First-principles data

* caesium platinide (Cs2Pt) (space group P6_3/mmc): r2SCAN+rVV10 formation energy -0.09 eV/atom
* Mg2Mo3O8 (space group P6_3mc), temperature: 300: r²SCAN phonon thermal conductivity along the c axis at 300 K from r2SCAN Boltzmann transport calculations 12.10 W m⁻¹ K⁻¹
* CuBe2BS4 (space group Pmn2_1), (100) face: r2SCAN+rVV10 surface energy per unit area 0.70 J/m2
* Pd3PtI4Br4 (space group P2_1): r²SCAN cell volume per atom 32.2 Å³ per atom
* Li4PdH4 (space group I4/m): r²SCAN density ρ 2.86 g cm⁻³, cohesive energy 2.58 eV/atom, DOS at the Fermi level 0.158 per eV per atom
* Pd5CdS (space group P4/mmm): r²SCAN elastic shear modulus 44 GPa, Young modulus 122 GPa
* CaAl2Si2 (space group P-3m1): r²SCAN formation energy -0.36 eV/atom
* AgTiO(AsO4) (space group Pna2_1): r2SCAN+rVV10 formation energy -1.90 eV/atom
* Ta3Al3C (space group Fd-3m): r²SCAN formation energy -0.46 eV/atom
* Mg4RhCu (space group I422), spin-orbit: if heavy: r²SCAN r2SCAN square-wire resistivity ρ (w = 8 nm, T = 300 K, any SOC correction included) 43.3 μΩ-cm
* YTcB2 (space group Pnma), temperature: 300: Boltzmann equation in r2SCAN average phonon broadening relative to mode frequency at 300 K from the BTE with the r2SCAN functional 0.49 %, off-diagonal fraction κOD/κL at 300 K (BTE, r2SCAN) 0.42 %
* SrMgH4 (space group Cmc2_1): r2SCAN+rVV10 density ρ 2.62 g cm⁻³, energy above the lowest-energy combination of other phases -4 meV per atom, cohesive energy 2.69 eV/atom
* HfTi3Ir4GeSb3 (space group R3m): r²SCAN density ρ 11.00 g cm⁻³, energy above the lowest-energy combination of other phases 37 meV per atom, cohesive energy 5.92 eV/atom, DOS at the Fermi level 0.73 per eV per atom
* magnesium monosulfide (MgS) (space group P6_3/mmc): r2SCAN+rVV10 cell volume per atom 20.9 Å³ per atom; vs experimental value: MgS (Fm-3m): volume 17.61 Å³/atom (diffraction)
* MgAlB4 (space group Immm): r²SCAN formation energy -0.17 eV/atom
* WMoSe4 (space group P-6m2): HSE06+D3 formation energy -0.69 eV/atom
* spinel magnesium indate (space group Fd-3m): HSE theoretical min. direct gap 3.54 eV, theoretical Eg^SOC 3.54 eV
* Rb2Ba3Ta2W2O15 (space group P-3m1): HSE theoretical min. direct gap 4.70 eV
* Bi2AsTe2SI3 (space group P3m1), (10-13) surface: r2SCAN+rVV10 (remark: perhaps lowered by a distortion) surface energy per unit area 0.38 J/m2
* Zr3SeS5 (space group Pnma): r2SCAN+rVV10 static k value 32.0
* RuS2 (space group Pbca), (010) surface: r²SCAN E_vac − E_VBM 5.11 eV
* Ga4TiO8 (space group C2/m): r²SCAN density ρ 5.21 g cm⁻³, energy above the lowest-energy combination of other phases 5 meV per atom, cohesive energy 5.35 eV/atom
* gamma-tritin tetranitride: r²SCAN elastic shear modulus 107 GPa, Young modulus 270 GPa; vs experimental value: shear modulus 64 GPa (γ, spinel, nanoindentation)
* Ta6InSb (space group Pm-3): GGA-PBEsol elastic shear modulus 41 GPa, Young modulus 116 GPa
* bismuth pyrotitanate (Bi2Ti2O7) (space group P4_12_12): r2SCANh, of the electrons alone, at long wavelengths real part of the refractive index 2.478, optical birefringence 0.018
* Dy2YPbB (space group P4/mmm): r²SCAN cell volume per atom 25.4 Å³ per atom
* HgGaAlSiAs4 (space group I-4): HSE theoretical min. direct gap 1.07 eV
* vanadium trifluoride oxide (VOF3) (space group I4_1/a), temperature: 300: Boltzmann equation in r2SCAN isotropic average of the lattice thermal conductivity at 300 K at the r2SCAN level 0.88 W m⁻¹ K⁻¹, lattice thermal conductivity along the least conductive direction at 300 K (BTE, r2SCAN) 0.51 W m⁻¹ K⁻¹, lattice thermal conductivity anisotropy ratio κ_max/κ_min at 300 K (BTE, r2SCAN) 2.12, average phonon broadening relative to mode frequency at 300 K from the BTE with the r2SCAN functional 4.80 %, off-diagonal fraction κOD/κL at 300 K (BTE, r2SCAN) 46.00 %
* SrCu2O2 (space group I41/amd), temperature: 300: Boltzmann equation in PET-MAD, on a structure that the potential relaxed and DFT didn't relative coherence contribution to the lattice thermal conductivity at 300 K (BTE, machine-learned potential) 14.40 %, relative contribution of four-phonon processes to the scattering of heat-carrying modes at 300 K, from the Boltzmann transport equation with a machine-learned potential 18.6 %, MFP below which phonons contribute 50% of κ_lat at 300 K (ML potential, BTE) 8.5 nm, a-axis lattice thermal conductivity at 300 K (BTE, machine-learned potential) 2.23 W m⁻¹ K⁻¹, κph,b (300 K, MLIP + BTE) 2.23 W m⁻¹ K⁻¹, phonon thermal conductivity along the c axis at 300 K from the BTE with an ML potential 2.45 W m⁻¹ K⁻¹
* Cu2ScGaO4 (space group P-3m1): r2SCAN+U theoretical E_gap 1.76 eV
* B2OS2 (space group R-3m): HSE theoretical min. direct gap 5.02 eV
* CaIn2P2 (space group P63/mmc): r2SCAN+rVV10 density ρ 4.49 g cm⁻³, energy above the lowest-energy combination of other phases -68 meV per atom, cohesive energy 3.69 eV/atom